α-tetrathiafulvalene (C6H4S4), (001) in-plane biaxial strain of +1% by DFT (LDA) => computed smallest direct gap 1.279 eV
Ca3Al3Sn2NbO14 [P321] by mTASK => computed smallest direct gap 5.018 eV
Cs2UO2Cl4 [C2/m] by DD-RSH-CAM => computed smallest direct gap 7.077 eV
Ga2Al4N3P3 [Cm] by hybrid DFT (HSE06) => computed smallest direct gap 1.248 eV
Mg2HgZnSe3S [Cm], under 1.5 GPa pressure by PBEsol+D3 => computed smallest direct gap 1.214 eV
Y3Sc3In2N8 [P2/m] by DD-RSH-CAM => computed smallest direct gap 1.946 eV
YAuOS [Cmme] by hybrid DFT (HSE06) => computed smallest direct gap 1.045 eV
C8H7BrO2 [P-1], under 8 GPa pressure by DFT (LDA) => computed smallest direct gap 1.832 eV
hafnon (HfSiO4), (001) in-plane biaxial strain of +1% by DFT-PBEsol => computed smallest direct gap 5.710 eV
brownmillerite Sr2In2O5 [Ima2], [010] axis strained uniaxially by -1% by DFT-PBEsol => computed smallest direct gap 0.980 eV
CaMg5As4 [P-3m1] by SCAN => computed smallest direct gap 1.837 eV
La4PdO7 [C2/m], [100] axis strained uniaxially by -4.5% by EV93 => computed smallest direct gap 0.794 eV
GaAl3P4 [P-43m] by GLLB-SC => computed smallest direct gap 2.774 eV
SnBi4S7 [Cm], [100] axis strained uniaxially by -4.5% by DFT (r2SCAN) => computed smallest direct gap 0.492 eV
C7H5NS5 [P-1], -1% uniaxial strain along [100] by HSE06+D3(BJ) => computed smallest direct gap 1.974 eV
ZnAl2HfN4 [Pm] by rev-vdW-DF2 => computed smallest direct gap 2.518 eV
Li3VO4 [I-42m] by hybrid DFT (HSE06) => computed smallest direct gap 5.902 eV [measured: Li3VO4 (Pmn21): optical gap 3.87 eV (single crystal, UV-visible transmission edge)]
CaZrSiGeO7 [P1], -2.4% biaxial strain in the (001) plane by HSEsol => computed smallest direct gap 6.426 eV
ZrGeO4 [Cmmm] by SCAN => computed smallest direct gap 1.887 eV
anatase TiO2 [I41/amd], [100] axis strained uniaxially by -0.5% by DFT-PBEsol => computed smallest direct gap 2.443 eV [measured: unstrained TiO2 (anatase, I41/amd): smallest direct gap 3.5 eV]
C3H9Br2IS [C2/c] by hybrid DFT (HSE06) => computed smallest direct gap 3.569 eV
N [C2/c], under 6 GPa pressure by HSE06+D3 => computed smallest direct gap 9.004 eV, hole mass (harmonic mean over directions) 3.120 m_e [measured: N2 (Pa-3): optical gap 8.5 eV (film, 6 K, VUV absorption)]
C4H3N3 [Pc], under 6 GPa pressure by HSE06+D3(BJ) => computed smallest direct gap 5.435 eV
anatase-type ZrO2 by hybrid DFT (HSE06) => computed smallest direct gap 5.827 eV [measured: ZrO2 (monoclinic, P21/c): smallest direct gap 5.3 eV (electron energy loss spectroscopy)]
Cs2SiF6 [Fm-3m] by DFT (LDA) => computed smallest direct gap 6.930 eV
La2SnN2Se2 [I4/mmm] by HSE12 => computed smallest direct gap 1.536 eV
HfTiO4 [P4/nmm] by hybrid DFT (HSE06) => computed smallest direct gap 2.830 eV
Sn3ZrS3Se5 [Cm] by HSE06+D3(BJ) => computed smallest direct gap 1.272 eV
Ge3Si3N8 [R3], [0001] axis strained uniaxially by +1.5% by LC-ωPBE => computed smallest direct gap 10.59 eV
zinc-blende MgSe [F-43m], +3% biaxial strain in the (001) plane by DFT (r2SCAN) => computed smallest direct gap 3.127 eV [measured: unstrained MgSe (zinc blende, F-43m): band gap 4.05 eV (300 K)]
K2AgAuS2 [C2/m] by hybrid DFT (HSE06) => computed smallest direct gap 3.368 eV, hole mass (harmonic mean over directions) 0.988 m_e
KZnCoH6 [P312] by hybrid DFT (HSE06) => computed smallest direct gap 3.734 eV